{"formula": "rutile-type CoF₂", "xc": "optB86b-vdW", "volume per atom [Å³/atom]": 12, "measured": "volume 11.68 Å³/atom (293 K, diffraction)"}
{"formula": "KY(TeO₃)₂", "sg": "Pnma, no. 62", "xc": "DFT-PBE", "a-axis lattice constant [Å]": 13.822, "b-axis length [Å]": 6.059, "c-axis lattice parameter [Å]": 8.956, "measured": "a = 13.563, b = 5.991, c = 8.56 Å (298 K, diffraction, on the paper's own axes)"}
{"formula": "GaBr₃", "sg": "P2₁/c, no. 14", "xc": "SCAN", "a-axis lattice constant [Å]": 8.982, "b-axis length [Å]": 5.698, "c-axis lattice parameter [Å]": 11.118, "angle β between lattice vectors a and c [deg]": 107.89}
{"formula": "CrCl2", "sg": "Pnnm", "xc": "DFT (r2SCAN)", "formation energy per atom [eV per atom]": -1.4, "measured": "formation enthalpy -395.4 kJ/mol (orthorhombic, 298 K)"}